When Sn₂GeSiO₈ in C2, no. 5 (+1.5% biaxial strain in the (100) plane, other dimensions held) is calculated with DFT (PBE), the theoretical smallest direct gap is 2.800 eV.
As measured, unstrained SiO2 (P42/mnm) has an optical gap of 8.75 eV (single crystal, 290 K, optical absorption threshold). We ran GLLB-SC on low cristobalite (silicon dioxide) (+2% uniaxial strain along [001]) and found that its theoretical smallest direct gap is 9.871 eV.
As measured, SrHfO3 (Pnma) has a band gap of 6.1 eV (film, spectroscopic ellipsometry). We ran LDA+U on strontium hafnium oxide (SrHfO₃) in Pm3̄m, no. 221 (on the lattice of SrTiO3) and found that its theoretical smallest direct gap is 3.708 eV.
When CuNa₃O₃ in P4₂/mnm, no. 136 is calculated with DFT-LDA, the theoretical smallest direct gap is 1.167 eV.